First-principles data

cobalt monoxide (#131) | GGA-PBE | net magnetization 0.25 μ_B/atom
Sr₂ZrSnO₆ (#87), +0.75% biaxial strain in the (001) plane | vdW-DF-cx (remark: doubtful) | hole effective mass (harmonic mean over directions) 2.250 m0
corundum-type vanadium trioxide (#167) | PET-OMat-S (machine-learned potential) | V/N 10.7 Å3/atom [observed: volume 9.88 Å³/atom (diffraction)]
tetragonal lead titanium oxide (#99), -3.6% biaxial strain in the (110) plane | HSE (remark: doubtful: it includes the strain energy of another functional's geometry) | E_strained − E_unstrained 10.16 meV atom⁻¹
HfNbCN (#160), -1.5% uniaxial strain along [0001] | GGA-PBE | mean lateral strain ε_lat 0.406 %
strontium aluminum niobate (#123), +0.75% uniaxial strain along [100] | GGA-PBEsol | E_strained − E_unstrained 0.596 meV atom⁻¹ | uniaxial normal stress (compression negative) 2.242 GPa
MnCoB₈ (#10), +3% biaxial strain in the (001) plane | GGA-PBE | V/N 7.6 Å3/atom
K₅RbS₆ (#38), -1.5% biaxial strain in the (100) plane | GGA-PBE | static relative permittivity 5.9
HfTiSiGe (#47) | GGA-PBEsol | ρ 8.310 g/cm^3 | average nearest-neighbour interatomic distance 2.671 angstrom | a 3.749 angstrom | cell length b 3.806 angstrom | lattice constant c 4.580 angstrom | mean distance d_avg of the 12 nearest atoms from the Hf site 2.869 angstrom
Cr₅Te₈ (#12), -1% biaxial strain in the (001) plane | DFT-LDA (remark: doubtful) | density of states N(E) averaged over approximately EF ± 0.4 eV 0.488 states/eV per atom
Na3HI2 (P4/mmm) | r2SCAN+D3(BJ) | calculated E_gap 4.29 eV
Ba2SnTiO6 (P4/mmm), +0.8% biaxial strain in the (001) plane | PET-OMAD-S (machine-learned potential) | E_strained − E_unstrained 1.646 meV atom⁻¹ | average in-plane normal stress (+ tensile, − compressive) 2.434 GPa
W3MoS2Te6 (Pm) | PBE+D3(BJ) | E_form -0.31 eV/atom
Na₂CuP (#63), +1.2% uniaxial strain along [100] | GGA-PBEsol | hole effective mass (harmonic mean over directions) 0.567 m0 | E_strained − E_unstrained 0.573 meV atom⁻¹ | uniaxial normal stress (compression negative) 0.884 GPa
anti-Th3P4-type La₄Sb₃, -2.4% uniaxial strain along [111], other dimensions held | PET-OMAD-S (machine-learned potential) | E_strained − E_unstrained 4.514 meV atom⁻¹ | uniaxial normal stress (compression negative) -1.925 GPa
2H-copper(I) aluminate, -1.2% biaxial strain in the (0001) plane | HSE06+D3(BJ) | calculated min. direct gap 3.915 eV
Hf2CN (C2/m), -3% uniaxial strain along [100], other dimensions held | GGA-PBEsol | density of states N(E) averaged over approximately EF ± 0.4 eV 0.199 states/eV per atom | E_strained − E_unstrained 18.55 meV atom⁻¹ | uniaxial normal stress (compression negative) -16.36 GPa
Si₃C₂Ge (#119), -4.5% biaxial strain in the (001) plane, other dimensions held | DFT-LDA (remark: doubtful) | E_strained − E_unstrained 63.79 meV atom⁻¹
W₂Mo₂S₃Te₅ (#6) | optB88-vdW | calculated min. direct gap 0.293 eV
zirconium silicon telluride (#129) | MACE-MPA-0 (machine-learned potential) | stiffness matrix element C44 3.31 GPa | ν_VRH 0.294 | speed of sound (longitudinal, polycrystalline) 3.355 km/s | polycrystalline transverse sound velocity 1.813 km/s | θD^el 209.3 K
WMoSeS2Te, sheet, +1.6% uniaxial strain along a shortest lattice vector | HSE06@PBE | calculated E_gap 1.97 eV
half-Heusler TiPtSn, +3% biaxial strain in the (001) plane | GW (G₀W₀@PBE) | calculated min. direct gap 1.532 eV
vacancy-ordered double perovskite cesium hexabromoplatinate(IV) | PBE0 | calculated min. direct gap 3.128 eV [observed: optical gap 1.88 eV (powder)]
Be2InN2Cl (P-6m2), on the lattice of Be2YN2Cl | GGA-PBE | average nearest-neighbour interatomic distance 2.009 angstrom | mean distance d_avg of the 6 nearest atoms from the In site 2.387 angstrom